First-principles data

crystal & space group & system & method & computed VBM–CBM gap [eV] & expt. \\
\hline
1T-TaS2 & P-3m1 & -1.5% uniaxial strain along [11-20] & HSE06+D3(BJ) & 0.00 & - \\
intermetallic Pt$_2$Sn & No. 194 & - & GGA-PBEsol & 0.00 & - \\
SrSbO$_3$ & No. 12 & - & rSCAN & 1.30 & - \\
NiCo$_6$Ge (nickel cobalt germanide) & No. 187 & (0001) biaxial strain, ε = -0.75% & HSE06 hybrid DFT & 0.00 & - \\
Y3Al & Pm-3m & - & GGA-PBEsol & 0.00 & - \\
intermetallic MoPd$_2$ & No. 69 & keeping the CrPd$_2$ lattice & rMGGAC & 0.00 & - \\
Mg$_2$ZnSn$_3$O$_6$ (magnesium zinc tin oxide) & No. 8 & - & GGA-PBEsol & 1.60 & - \\
Ge4SiC5 & R3m & at 8 GPa & rev-vdW-DF2 & 0.00 & - \\
C$_6$H$_4$F$_4$Br$_2$P$_2$ & No. 2 & - & RS-DDH & 5.03 & - \\
RbCsSc$_2$S$_4$ (rubidium cesium scandium sulfide) & No. 187 & - & DD-RSH-CAM & 3.28 & - \\
NbCrB$_2$ (niobium chromium boride) & No. 38 & - & GGA-PBEsol & 0.00 & - \\
ZnMoO4 & C2/c & - & HISS & 4.72 & ZnMoO4 (P2/c): band gap 3.17 eV (powder, diffuse reflectance) \\
InB3AsSb3 & Pmm2 & - & HSE06 hybrid DFT & 0.00 & - \\
C$_5$H$_7$Br$_2$N$_5$ & No. 62 & - & HSE06+D3 & 3.56 & - \\
RbPbBi & P63mc & +3% biaxial strain in the (11-20) plane & PBE0 & 0.93 & - \\
PbZnTe2 & R3m & +2% biaxial strain in the (0001) plane & optB88-vdW & 0.48 & - \\